CHGNet 0.3.0 (machine-learned potential) gives pyrite-type tin(IV) oxide (Pa-3) ((111) biaxial strain, ε = +2%) a volume of 11.8 Å³/atom. In experiments on unstrained SnO2 (P42/mnm), the volume is 11.92 Å³/atom (diffraction).
PET-OMAD-S (machine-learned potential) predicts that O4TaW (Cmmm) (remark: without LO-TO splitting) has a highest zone-center phonon frequency of 721 cm-1.
CHGNet 0.3.0 (machine-learned potential) gives Ge3MoSi5W3 (Cm) (under uniaxial strain of +1.6% in the [001] direction) an energy relative to the unstrained cell of 0.451 meV/atom and a uniaxial stress, positive in tension of 0.852 GPa.
revPBE gives WMoO6 (Pm) (-3% biaxial strain in the (001) plane) a hole mass (harmonic mean over directions) of 1.663 m_e.